Simulation summary

Q: What does GW (G₀W₀@PBE) give for TaSbO5 in Pm?
A: The theoretical minimum direct band gap is 3.678 eV.

Q: What does MACE-MPA-0 (machine-learned potential) give for willemite-II Si3N4 in I-43d (-3% uniaxial strain along [001])?
A: The cell volume per atom is 9.7 Å3/atom.
In experiments on unstrained Si3N4 (P63/m), the volume is 10.40 Å³/atom (295 K, diffraction).

Task: estimate the PET-OMAD-S (machine-learned potential) result for Zr4CBi4 in I4/mmm.
Answer: E_f 0.22 eV atom⁻¹

Q: What does PBEsol give for NiCoO3 in R-3?
A: The cell volume per atom is 8.6 Å3/atom.

Q: What does LDA give for tantalum ditelluride in Pa-3?
A: The theoretical energy gap is 0.00 eV.
When TaTe2 (C2/m) is measured, the band gap is 0 eV (metallic, no gap).

Task: estimate the MACE-MPA-0 (machine-learned potential) result for Ag3Cu3Sn2 in P-6m2.
Answer: bulk modulus K 78 GPa

Q: What does PET-OMat-S (machine-learned potential) give for Ti2Ru4NiAl3 in P4mm?
A: The VRH shear modulus G is 97.76 GPa, the isotropic Young's modulus in the Voigt–Reuss–Hill (VRH) scheme is 250.1 GPa, the C11 is 324.8 GPa, the C12 is 127.2 GPa, the C13 is 112.3 GPa and the C33 is 345.1 GPa.

Task: estimate the PBE result for Nb2TaC3 in Immm (fixed TaNb2N3 cell).
Answer: average nearest-neighbor distance 2.204 Å and ⟨d⟩ from the C site to its 6 NNs 2.211 Å

Task: estimate the RPBE result for ordered HgS0.5Te0.5 in R3m.
Answer: lowest q = 0 optical phonon frequency ν_opt (minus sign if imaginary) 22.03 cm-1

Q: What does LDA give for Mo4Se3S5 in Cm (-2.4% biaxial strain in the (100) plane)?
A: The theoretical energy gap is 0.89 eV.

Q: What does r2SCAN give for ordered W0.2Mo0.8 in I4/m (ε_biax = +1.5% in the (100) plane)?
A: The density of states within about 0.2 eV of the Fermi energy is 0.529 states/eV per atom.

Q: What does rVV10 give for InB2N2Sb in Cm?
A: The ⟨d⟩ from the In site to its 2 NNs is 2.492 Å.

Q: What does PBEsol give for Nb2Zr2Pb2SrO12 in R-3m?
A: The harmonic mean of the directional hole effective masses is 1.537 mₑ.

Task: estimate the HSE06@PBE result for hafnium tetrachloride in P2/c (under uniaxial strain of -1% in the [001] direction).
Answer: theoretical minimum direct band gap 5.417 eV

Q: What does PET-OMAD-S (machine-learned potential) give for L21 Zn2AgAu?
A: The cell volume per atom is 15.2 Å3/atom.
As measured, it has a volume of 15.60 Å³/atom (diffraction).

Task: estimate the PBEsol result for calcium nitride chloride in P-3m1.
Answer: cell volume per atom 18.7 Å3/atom

Q: What does PBE+D3(BJ) give for ordered TiS1.25Se0.75 in P3m1 (ordering with P3m1 symmetry, 30% of pairs unlike)?
A: The cell volume per atom is 19.4 Å3/atom.

Q: What does SevenNet-0 (machine-learned potential) give for FeMnBi2O6 in P4/mmm?
A: The cell volume per atom is 12.2 Å3/atom.

Q: What does r2SCAN give for strontium magnesium tungstate in I4/m (-3% biaxial strain parallel to (001), zero out-of-plane strain) (remark: doubtful)?
A: The electron band mass is 1.22 mₑ.

Task: estimate the GFN1-xTB (tight binding) result for ordered Si0.125Ge0.875 in Cm.
Answer: theoretical energy gap 0.00 eV

Q: What does PBEsol give for ordered Hf0.5Ti0.5O2 in P2_1/c (under uniaxial strain of +1% in the [100] direction)?
A: The longest O–neighbour distance in the first coordination sphere is 2.096 Å and the average Poisson strain is -0.336 %.

Q: What does MACE-MPA-0 (machine-learned potential) give for Ga2Hg2Mn in Fmmm (ε_biax = -1.2% in the (001) plane) (remark: not the ground state)?
A: The energy relative to the unstrained structure is 2.288 meV/atom and the mean in-plane normal stress in the tension-positive convention is -1.450 GPa.

Task: estimate the WC result for HfZr2TiO8 in C2/m (remark: doubtful: it includes the strain energy of another functional's geometry).
Answer: E_f -3.37 eV atom⁻¹

Q: What does LDA give for Nb2TiCN2 in I4mm (remark: doubtful: it includes the strain energy of another functional's geometry)?
A: The E_f is -1.37 eV atom⁻¹.

Task: estimate the PBEsol result for B2 GdMg in Pm-3m.
Answer: maximum atom-resolved spin moment 6.960 μ_B and Hill-averaged Poisson ratio 0.279

Q: What does PET-OMAD-S (machine-learned potential) give for AlZr3HfN3 in P-6m2?
A: The bulk modulus K is 175 GPa.

Task: estimate the PBEsol result for ordered Ga0.5Al0.5P0.25As0.75 in P-4m2 (ε_biax = -0.5% in the (001) plane).
Answer: lowest q = 0 optical phonon frequency ν_opt (minus sign if imaginary) 69.03 cm-1

Q: What does r2SCAN give for Ag2Mo5 in Fmmm?
A: The cell volume per atom is 16.1 Å3/atom.

Task: estimate the PBE+U result for Ga2Co15Gd2 in R-3m.
Answer: cell volume per atom 13.1 Å3/atom

Q: What does PBEsol give for a 2D form of ReSSe (remark: doubtful)?
A: The WF is 4.26 eV.

Q: What does PET-OMat-S (machine-learned potential) give for L12 AgCu3?
A: The E_f is 0.08 eV atom⁻¹.

Task: estimate the SevenNet-0+D3(BJ) (machine-learned potential) result for ordered Sn0.5Si0.5O2 in Imm2 (remark: without LO-TO splitting).
Answer: maximum zone-center phonon frequency (no LO-TO splitting) 1060 cm-1